First-principles data

Crystal	Symmetry	System	Theory	Remark	Result	experiment
CsKSSb2SeTe2	P1	-	DFT-HSE06	-	mean interatomic distance between cesium and its 5 nearest neighbouring atoms 3.669 angstrom	-
AgAsF6Rb2	Fm-3m	-	DFT-PBEsol	-	static k value 15.6	-
ε-indium monoselenide	-	uniaxial strain ∥ [0001]: +1.6%	r²SCAN+D3(BJ)	-	volume per atom 29.9 Å3/atom	-
CaK2Te2	Ibam	-	DFT-PBEsol	-	min. optical phonon freq. at Γ (imag. as negative) 26.77 cm-1; ⟨ε∞⟩ 4.031; zero-frequency electronic refractive index (directional average) 2.008	-
CMn3Pt	P-4m2	-	DFT-HSE06	doubtful	E_f -0.24 eV per atom	-
As4S7	P-1	-	rVV10	-	VRH shear modulus G 11.39 GPa; Hill-averaged Young's modulus 29.02 GPa; ν_VRH 0.274	-
MgS4Zn3	P-43m	-	DFT-PBEsol	-	calculated electronic band gap 2.30 eV	Zn0.75Mg0.25S (alloy, P63mc): band gap 3.95 eV (film, 300 K, optical transmission)
L12 Pd3Sn	Pm-3m	under biaxial strain of -1.5% in the (111) plane	DFT-r2SCAN	-	length of lattice vector a 3.979 angstrom; theoretical density 11.55 g/cm³; average distance from each atom to its closest neighbor 2.787 angstrom; minimum first-shell distance around Sn 2.787 angstrom; maximum first-shell bond length around tin 2.840 angstrom; perpendicular strain ε⊥ along the (111) normal 1.324 %	unstrained Pd3Sn (Pm-3m): a = 3.978 Å (296 K, powder XRD)